Simulation summary

| formula | symmetry | case | experiment | theory | remark | result |
|---|---|---|---|---|---|---|
| Sn3Ge2S10 | P-3m1, No. 164 | - | - | hybrid DFT (HSE06) | - | computed min. direct gap 1.634 eV |
| titanium dioxide | C2/m, No. 12 | constrained to the HfO2 lattice | unstrained TiO2 (anatase, I41/amd): smallest direct gap 3.5 eV | TPSSh | - | computed min. direct gap 3.032 eV |
| GaAlSb2 | P2_1/m, No. 11 | - | - | DFT (r2SCAN) | - | polycrystalline longitudinal sound velocity 4.412 km s⁻¹; isotropic aggregate VS 2.534 km s⁻¹; Debye temperature from elastic wave velocities 270.9 K |
| Nb5Al | Cmmm, No. 65 | - | - | DFT (PBEsol) | - | polycrystalline longitudinal sound velocity 5.530 km s⁻¹; isotropic aggregate VS 2.577 km s⁻¹; Debye temperature from elastic wave velocities 334.6 K |
| Mg5CdO6 | P-6m2, No. 187 | - | - | hybrid DFT (HSE06) | - | computed min. direct gap 3.270 eV; median energy of optical excitations 11.85 eV |
| magnesium hexafluorostannate | Fm-3m, No. 225 | - | - | DFT (PBEsol) | - | GH 37.45 GPa; Hill Young's modulus EH 96.58 GPa; C11 186.8 GPa; C12 21.17 GPa; C44 20.59 GPa |
| Sr3MgN | Pm-3m, No. 221 | - | - | hybrid DFT (HSE06) | without LO-TO splitting | maximum zone-center phonon frequency (no LO-TO splitting) 195 cm-1 |
| Sr6Ca2N4Se | R3m, No. 160 | - | - | r2SCAN+D3(BJ)-ATM | doubtful | hole effective mass mh* harmonically averaged over directions 0.864 m_0 |
| Li2TeIBr5 | Cm, No. 8 | ε_[100] = -2%, uniaxial | - | rVV10 | - | computed band-gap energy 1.80 eV |
| Ir4In4AlB | C2/m, No. 12 | - | - | hybrid DFT (HSE06) | - | computed band-gap energy 0.00 eV |
| Ta2Zr2CN | P3m1 | - | - | PET-OMAD-S (machine-learned potential) | - | heat of formation -0.92 eV atom⁻¹ |
| CsNaSeF6 | P312 | -2% biaxial strain in the (0001) plane | - | DFT (r2SCAN) | - | strain-induced change in total energy 1.980 meV atom⁻¹; average in-plane normal stress (+ tensile, − compressive) -0.797 GPa |
| InAl2P2Sb | Cm, No. 8 | ε_[100] = -1.2%, uniaxial | - | DFT (r2SCAN) | without LO-TO splitting | maximum zone-center phonon frequency (no LO-TO splitting) 443 cm-1 |
| ilmenite-type nickel(II) titanate | - | ε_[0001] = -1%, uniaxial | unstrained NiTiO3 (R-3): volume 10.11 Å³/atom (diffraction) | r2SCAN+rVV10 | not the ground state | V/N 9.9 Å3/atom |
| Na2ZnSiSe4 | I-42m, No. 121 | - | - | PBEsol+D4 | - | electron band mass 0.37 m_0 |
| SnSi2 | I-4m2, No. 119 | at a pressure of 6 GPa | - | DFT (PBEsol) | - | V/N 22.7 Å3/atom |